First-principles data

Crystal, Space group, System, lab value, Method, Remark, Result
Cr3PdN, "Pm-3m, No. 221", -, -, r²SCAN, -, mean atomic volume 11.0 A^3/atom
LiCuIn2Te2Se2, "Fmm2, No. 42", -, -, evGW@r²SCAN, -, calculated electronic band gap 0.85 eV
ZrTiGe2Si2, "C2, No. 5", -, -, PET-OMAD-S (machine-learned potential), -, G_VRH 84.02 GPa; VRH Young's modulus 204.4 GPa; Voigt-Reuss-Hill Poisson ratio ν_VRH 0.216; aggregate compressional wave velocity VP 6.251 km s⁻¹; isotropic aggregate VS 3.760 km s⁻¹; Debye temperature from elastic constants 492.8 K
alumina, "R3m, No. 160", -1.5% (0001) biaxial strain, "unstrained Al2O3 (sapphire, R-3c): refractive index = 1.76 (visible)", HSE06+BSE, -, real part of the complex refractive index at 589 nm with excitonic effects 1.822
WVN, C2/m, -, -, r²SCAN, -, mean distance d_avg of the 3 nearest atoms from the V site 2.050 Å
NbW, "Cmmm, No. 65", -, -, OFR2, -, "mean density of states in a window of roughly ±0.2 eV centred on EF 0.646 states/eV per atom; mean carrier speed at the Fermi energy 7.265 10⁵ m/s; Drude plasma energy ħω_p averaged over directions 8.041 eV; bulk resistivity × MFP, directional mean 6.744 10⁻¹⁶ Ω m²"
Heusler MnFe2Si, -, shear strain of +3.6% between the [110] and [001] directions, -, MS2, -, mean density of states in a window of roughly ±0.2 eV centred on EF 0.818 states/eV per atom; mean carrier speed at the Fermi energy 1.554 10⁵ m/s; spin polarization near the Fermi level 99.90 %; largest atomic spin magnetic moment 2.323 μB
Ca3AlAsO3, "P6_3/mmc, No. 194", -, -, r²SCAN+D4, -, directionally averaged hole effective mass (harmonic mean) 0.602 m_e
NaIrS2, P3m1, -, -, GGA-PBEsol, without LO-TO splitting, top zone-centre optical mode 360 cm⁻¹
HfMo3Zr2C2N4, "Amm2, No. 38", -, -, GGA-PBEsol, -, formation energy -0.81 eV per atom
V5Pd, "P4/mmm, No. 123", -, -, GGA-PBEsol, -, compression modulus 203 GPa
VNi5, Cmmm, -, -, MACE-MPA-0 (machine-learned potential), -, compression modulus 214 GPa
orthorhombic platinum silicide, -, -, volume = 14.79 Å³/atom (diffraction), PET-OMAD-S (machine-learned potential), -, mean atomic volume 14.9 A^3/atom
2H-CrS2, P63/mmc, +5.4% shear strain between [11-20] and [0001], -, TASK, -, calculated electronic band gap 0.82 eV
Cs2K2OBr2, "I4/mmm, No. 139", -, -, GGA-PBEsol, -, compression modulus 15 GPa
ZnWS4, "P2/c, No. 13", -, -, optB88-vdW, -, formation energy -0.65 eV per atom
hexagonal cesium magnesium chloride, -, -, -, GGA-PBEsol, -, c33 54.99 GPa; c44 2.56 GPa; Voigt-Reuss-Hill Poisson ratio ν_VRH 0.312; aggregate compressional wave velocity VP 2.846 km s⁻¹; isotropic aggregate VS 1.487 km s⁻¹; Debye temperature from elastic constants 164.0 K
YInSe2, R3m, -, -, GGA-PBEsol, doubtful: it relaxed to a cell whose proportions differ from the given one's by over 8%, G_VRH 21.16 GPa; VRH Young's modulus 54.21 GPa; c11 66.31 GPa; c12 23.92 GPa; c13 27.79 GPa
GaAl2N3, "Imm2, No. 44", pressure: 5 GPa, -, r²SCAN, -, static dielectric constant 8.3
Re2STe3, "P-3m1, No. 164", -, -, r²SCAN+rVV10, -, ρ 9.139 g/cm^3; nearest-neighbor distance averaged over all atoms 2.592 Å; lattice parameter along the a axis 3.538 Å; mean distance d_avg of the 6 nearest atoms from the Re site 2.615 Å
VGe, "P2_13, No. 198", -, -, PBEsol+SOC, -, mean density of states in a window of roughly ±0.2 eV centred on EF 0.536 states/eV per atom
Cs2TaNbO6, "Amm2, No. 38", -, -, GGA-PBEsol, -, me* 0.83 m_e
MgZnSeTe, "R3m, No. 160", -, -, GGA-PBEsol, -, Debye temperature from elastic constants 222.5 K
cesium hexafluoroiodate(V), "R-3m, No. 166", -, -, r²SCAN, -, ρ 3.905 g/cm^3; nearest-neighbor distance averaged over all atoms 2.138 Å; lattice parameter along the a axis 8.178 Å; unit-cell parameter c 8.233 Å; avg. 1NN shell distance (F site) 1.997 Å